Simulation summary

PET-OMAD-S (machine-learned potential) run on Nb3GaC2 in P63/mmc (remark: without LO-TO splitting) finished: highest Γ-point phonon frequency = 629 cm⁻¹
DFT (PBEsol) run on CuPt in R-3m (remark: without LO-TO splitting) finished: highest Γ-point phonon frequency = 261 cm⁻¹
PET-MAD-S 1.6 (machine-learned potential) run on In2Al3P5 in I-4m2, at 3 GPa (remark: without LO-TO splitting) finished: highest Γ-point phonon frequency = 469 cm⁻¹
DFT (LDA) run on HfS in I41md (remark: without LO-TO splitting) finished: highest Γ-point phonon frequency = 368 cm⁻¹
DFT (PBEsol) run on HgZnTe2 in I-42d, at 3 GPa (remark: without LO-TO splitting) finished: highest Γ-point phonon frequency = 205 cm⁻¹
DFT (PBEsol) run on Mg2GeO4 in Fd-3m (remark: without LO-TO splitting) finished: highest Γ-point phonon frequency = 744 cm⁻¹; vs experiment: highest zone-centre phonon = 777 cm⁻¹ (powder, Raman)
DFT (PBEsol) run on rock-salt BaO in Fm-3m, -1.2% biaxial strain in the (001) plane (remark: without LO-TO splitting) finished: highest Γ-point phonon frequency = 112 cm⁻¹; vs experiment: unstrained BaO (Fm-3m): highest zone-centre phonon = 146 cm⁻¹ (infrared TO mode)
r2SCAN+D3(BJ) run on N in C2/c, at 4 GPa (remark: without LO-TO splitting) finished: highest Γ-point phonon frequency = 2503 cm⁻¹; vs experiment: N2 (Pa-3) at ambient pressure: highest zone-centre phonon = 2328 cm⁻¹ (Raman)
BEEF-vdW run on GeInSbSe in P3m1 (remark: without LO-TO splitting) finished: highest Γ-point phonon frequency = 242 cm⁻¹
PET-OMat-S (machine-learned potential) run on Ga2AlNAs2 in I-4m2 (remark: without LO-TO splitting) finished: highest Γ-point phonon frequency = 446 cm⁻¹
DFT (PBEsol) run on Li2BaTiO4 in I-42m, -0.75% uniaxial strain along [001] (remark: without LO-TO splitting) finished: highest Γ-point phonon frequency = 713 cm⁻¹
DFT (PBEsol) run on RbGeSbBr6 in P312, +2% uniaxial strain along [0001] (remark: without LO-TO splitting) finished: highest Γ-point phonon frequency = 192 cm⁻¹
MACE-MPA-0 (machine-learned potential) run on BaSr4N2O2 in C2/m (remark: without LO-TO splitting) finished: highest Γ-point phonon frequency = 405 cm⁻¹
MEAM (force field) run on L10 FePt in P4/mmm, at 6 GPa (remark: without LO-TO splitting) finished: highest Γ-point phonon frequency = 239 cm⁻¹
DFT (PBEsol) run on CsInBr3 in Imm2, -3% biaxial strain in the (001) plane (remark: without LO-TO splitting) finished: highest Γ-point phonon frequency = 231 cm⁻¹
MACE-MPA-0+D3(BJ) (machine-learned potential) run on bismuthinite (Bi2S3) in Pnma, +1.5% biaxial strain in the (100) plane, other dimensions held (remark: without LO-TO splitting) finished: highest Γ-point phonon frequency = 295 cm⁻¹
DFT (PBEsol) run on HfMnPdRh in F-43m (remark: without LO-TO splitting) finished: highest Γ-point phonon frequency = 194 cm⁻¹
DFT (r2SCAN) run on LiLa2NbO6 in P21/c, +3% shear strain between [001] and [010] (remark: without LO-TO splitting) finished: highest Γ-point phonon frequency = 717 cm⁻¹
PBEsol+D3(BJ)-ATM run on CaSnF6 in Fm-3m (remark: without LO-TO splitting) finished: highest Γ-point phonon frequency = 618 cm⁻¹
DFT (r2SCAN) run on HgZnSeTe in R3m (remark: without LO-TO splitting) finished: highest Γ-point phonon frequency = 216 cm⁻¹
hybrid DFT (HSE06) run on In2Al3N5 in I-4m2, on the lattice of In2Ga3N5 (remark: without LO-TO splitting) finished: highest Γ-point phonon frequency = 737 cm⁻¹
DFT (r2SCAN) run on LiAgGa2S4 in I-4, on the lattice of LiAgGa2Se4 (remark: without LO-TO splitting) finished: highest Γ-point phonon frequency = 313 cm⁻¹
hybrid DFT (HSE06) run on KMg4As3 in R-3m, on the lattice of KMg4Sb3 (remark: without LO-TO splitting) finished: highest Γ-point phonon frequency = 326 cm⁻¹
PET-OMat-S+D3(BJ) (machine-learned potential) run on K2SnH6 in P-3m1 (remark: without LO-TO splitting) finished: highest Γ-point phonon frequency = 1546 cm⁻¹
DFT (PBEsol) run on CuAg2In in I4/mmm (remark: without LO-TO splitting) finished: highest Γ-point phonon frequency = 172 cm⁻¹
DFT (r2SCAN) run on Zr2Te3SeCl4 in Cm, +3% shear strain between [100] and [010] (remark: without LO-TO splitting) finished: highest Γ-point phonon frequency = 280 cm⁻¹
PET-OMat-S (machine-learned potential) run on SrMgAu2Zn2 in P-3m1 (remark: without LO-TO splitting) finished: highest Γ-point phonon frequency = 200 cm⁻¹
DFT (PBEsol) run on A15 V3Au, +2.4% biaxial strain in the (001) plane (remark: without LO-TO splitting) finished: highest Γ-point phonon frequency = 246 cm⁻¹
DFT (r2SCAN) run on WO3 in Pm-3m, +2.25% shear strain between [001] and [110] (remark: without LO-TO splitting) finished: highest Γ-point phonon frequency = 591 cm⁻¹
PET-MAD-S 1.6 (machine-learned potential) run on Nb5Al3 in Cmmm (remark: without LO-TO splitting) finished: highest Γ-point phonon frequency = 331 cm⁻¹
PET-OMat-S (machine-learned potential) run on EuMnSbF in Pmmn (remark: doubtful: it relaxed to a cell whose proportions differ from the given one's by over 8%; without LO-TO splitting) finished: highest Γ-point phonon frequency = 230 cm⁻¹
DFT (r2SCAN) run on Rb2SrSnS4 in I-42m (remark: without LO-TO splitting) finished: highest Γ-point phonon frequency = 329 cm⁻¹